- SiGe [Imm2], +2% biaxial strain in the (001) plane: Tersoff (force field) lowest ω_opt(Γ) (< 0 if imaginary) 115.2 cm-1
- Er10CoGa5 [Fmm2]: PBE lattice parameter a 10.46 Å, lattice parameter b 14.07 Å, cell length c 10.63 Å
- Zn2SeTe [P-6m2], in the Fe2SeTe lattice: PBE calculated band gap 0.00 eV; vs experiment: unstrained ZnSe0.5Te0.5 (alloy, F-43m): band gap 2.12 eV
- LiCuH2 [P4/mmm]: MACE-MPA-0 (machine-learned potential) elastic stiffness c44 29.21 GPa, Poisson's ratio (Voigt–Reuss–Hill average) 0.254, longitudinal sound speed in the polycrystalline material 5.778 km s⁻¹, shear sound speed (polycrystalline) 3.320 km s⁻¹, θ_D from the mean sound velocity 541.7 K
- NaTiNBr [R3m]: PET-OMat-S (machine-learned potential) enthalpy of formation -1.03 eV/atom
- WMoN2 [P-3m1], biaxial ε_∥ = +1.6%, (0001) plane: PET-OMat-S (machine-learned potential) average volume per atom 10.4 Å³/atom
- Pb3MgNb2O9 (lead magnesium niobate) [P-3m1]: HSE06@PBE calculated lowest direct bandgap 4.113 eV; vs experiment: Pb3MgNb2O9 (alloy, Pm-3m): band gap 3.41 eV (spectroscopic ellipsometry)
- TiW4 [C2/m]: TPSS (remark: doubtful: it includes the strain energy of another functional's geometry) enthalpy of formation -0.06 eV/atom
- ZrTa2C3 [C2/m]: PBEsol (remark: doubtful: it includes the strain energy of another functional's geometry) enthalpy of formation -0.80 eV/atom
- rock-salt BaSe [Fm-3m]: PBE reciprocal of the direction-averaged inverse hole effective mass 0.480 m₀
- La4ZrSi2O12 [R-3]: PBEsol average volume per atom 11.6 Å³/atom
- NbWS2Se2, freestanding sheet, in-plane ε_xx = ε_yy = +1.5%: PBEsol density of electronic states g(E) within roughly 0.2 eV on either side of the Fermi level 0.497 states/eV per atom
- SnSi5C6 [P3m1], (0001) in-plane biaxial strain of -2.4%, no out-of-plane cell relaxation: PET-OMat-S (machine-learned potential) strain-induced change in total energy 21.14 meV atom⁻¹, average in-plane stress (tensile positive) -13.04 GPa
- IrAsI, freestanding sheet, in-plane ε_xx = ε_yy = +3%: PET-OMat-S (machine-learned potential) strain-induced change in total energy 16.29 meV atom⁻¹, average in-plane stress (tensile positive) 1.887 N/m
- NaCl-type tin monosulfide: LDA volumetric mass density 5.436 g/cm³, average distance from each atom to its closest neighbor 2.845 Å, lattice parameter a 5.690 Å, ⟨d⟩ from the S site to its 6 NNs 2.845 Å; vs experiment: a = 5.8 Å (diffraction); SnS (orthorhombic, Pnma): density 5.2 g/cm³
- Co3Ti2Si4 [P-3m1]: LDA calculated band gap 0.00 eV
- Nb2CSi [R-3m]: PBE calculated band gap 0.00 eV
- In3Ga2AlP6 [P3m1]: PET-OMat-S+D3(BJ) (machine-learned potential) enthalpy of formation -0.29 eV/atom
- Na4LiF5 [I4/mmm]: PBEsol calculated band gap 5.97 eV
- Sr5FeCr4O14 [P-3m1]: PBE+U lattice parameter a 5.666 Å, cell length c 11.78 Å
- Ga2AlP3 [P3m1], P3m1 site ordering, fraction of unlike pairs = 17%: PBEsol volumetric mass density 3.552 g/cm³, average distance from each atom to its closest neighbor 2.356 Å, lattice parameter a 3.840 Å, cell length c 18.99 Å
- Ba2ZrSnO6 [Fm-3m], [001], [110] shear strain component = +1.2%: r²SCAN lowest ω_opt(Γ) (< 0 if imaginary) 78.10 cm-1, mean electronic dielectric constant ε_∞ 4.275, long-wavelength index of refraction (isotropic average) 2.068
- stannite-type Cu2CdSnTe4, biaxial ε_∥ = +2.4%, (001) plane: PBEsol calculated band gap 0.00 eV
- ilmenite-type manganese metastannate [R-3]: PBE+U largest atomic spin magnetic moment 4.482 μ_B